HSE06 predicts that monoclinic UKCs2Se4 (P2/m, no. 10) has a theoretical min. direct gap of 1.80 eV. HSE06 gives triclinic C10H20I8S4 (P-1, no. 2) a theoretical min. direct gap of 2.84 eV, a theoretical Eg (with SOC) of 2.59 eV and a theoretical lowest direct energy gap with spin–orbit effects of 2.64 eV. Experiment gives KF (Fm-3m) a band gap of 10.7 eV (rocksalt) and a band gap of 10.9 eV. HSE06 predicts that cubic KF (Fm-3m, no. 225) has a theoretical min. direct gap of 8.26 eV and a theoretical Eg (with SOC) of 8.24 eV. HSE06 gives monoclinic Ag5KF6 (C2/m, no. 12) a theoretical min. direct gap of 2.01 eV and a theoretical Eg (with SOC) of 1.97 eV. r2SCAN+rVV10 predicts that orthorhombic BPSe4 (I222, no. 23) has a theoretical min. direct gap of 1.20 eV. HSE06 predicts that orthorhombic Mg2CuLaS4 (Cmcm, no. 63) has a theoretical min. direct gap of 2.47 eV and a theoretical Eg (with SOC) of 2.03 eV. r2SCAN+rVV10 gives rhombohedral IrTe6Cl3 (R-3c, no. 167) a theoretical min. direct gap of 1.58 eV and a theoretical Eg (with SOC) of 0.93 eV. HSE06 predicts that Ag2HgGeSeS3 (Cm) has a theoretical min. direct gap of 1.04 eV, a theoretical Eg (with SOC) of 1.03 eV and a theoretical lowest direct energy gap with spin–orbit effects of 1.03 eV. HSE06 predicts that rhombohedral ErLi2CsI6 (R-3, no. 148) (remark: 4f levels left out) has a theoretical min. direct gap of 4.59 eV, a theoretical Eg (with SOC) of 4.03 eV and a theoretical lowest direct energy gap with spin–orbit effects of 4.20 eV. HSE06 gives KVTeO6 (P-31c) a theoretical min. direct gap of 3.19 eV, a theoretical Eg (with SOC) of 3.02 eV and a theoretical lowest direct energy gap with spin–orbit effects of 3.18 eV. HSE06 predicts that tetragonal TaRhSr2O6 (I4/m, no. 87) has a theoretical min. direct gap of 3.05 eV, a theoretical Eg (with SOC) of 2.99 eV and a theoretical lowest direct energy gap with spin–orbit effects of 3.00 eV. HSE06 gives triclinic C12H17ClO3 (P-1, no. 2) a theoretical min. direct gap of 5.24 eV and a theoretical Eg (with SOC) of 5.23 eV.